| compound | symmetry | functional | average volume per atom [Å³ per atom] | measured |
|---|---|---|---|---|
| In(OH)3·H2O | Pc, monoclinic | r²SCAN+rVV10 | 7.7 | - |
| Al5Bi2Br5Se8 | P3m1, trigonal | r²SCAN+D4 | 28.5 | - |
| LaO9Ta3 | P-3m1, trigonal | r²SCAN | 14.1 | LaO9Ta3 (Pnma): volume 12.11 Å³/atom (diffraction) |
| calcium aluminum silicon nitride | Pc, monoclinic | r²SCAN | 11.7 | - |
| Ho5Ni3Be | Imm2 | r²SCAN | 20.9 | - |
| F8La2Sr | P4/mmm, tetragonal | r²SCANh | 17.6 | - |
| LaY4N5 | C2/m | r²SCAN | 15.4 | - |
| PdCuZn2 | Fm-3m | r²SCAN | 13.3 | - |
| ordered CuAs0.5P1.5 | P-1, triclinic | r²SCAN | 16.8 | - |
| F6PdSr | R-3, rhombohedral | r²SCAN+rVV10 | 14.5 | - |
| Br4I3Si3 | P-1, triclinic | r²SCAN+D4 | 37.3 | - |
| Cl2I2W | Cmmm, orthorhombic | r²SCAN | 31.5 | - |
| Cs2O3TeW | C2/m, monoclinic | GGA-PBEsol | 29.6 | - |
| Heusler Au2GdIn | - | r²SCAN | 21.4 | volume 20.89 Å³/atom (diffraction) |
| Cs2F7HfRb | P4/mbm, tetragonal | r²SCAN | 20.9 | - |
| KHf2AsSe3 | P-1 | r²SCAN | 29.4 | - |
| CsCrS2 | R-3m | GGA-PBE | 23.3 | - |
| Lu2Mn2O5 | Cmcm, orthorhombic | r²SCAN+U | 12.1 | - |
| CsMnAs | P4/nmm | r²SCAN+rVV10 | 28.3 | - |
| AgF6K2Tl | P2_1/c, monoclinic | r²SCAN | 17.1 | - |
| F12Mn2Zn3 | C2/m, monoclinic | r²SCAN+U+rVV10 | 12.0 | - |
| HfS4Tl4 | I-4, tetragonal | GGA-PBE | 35.3 | HfS4Tl4 (P-1): volume 26.25 Å³/atom (296 K, diffraction) |
| scheelite-type caesium perrhenate | - | r²SCANh | 21.4 | - |
| Ni2BeSi | P63/mmc | r²SCAN | 10.4 | - |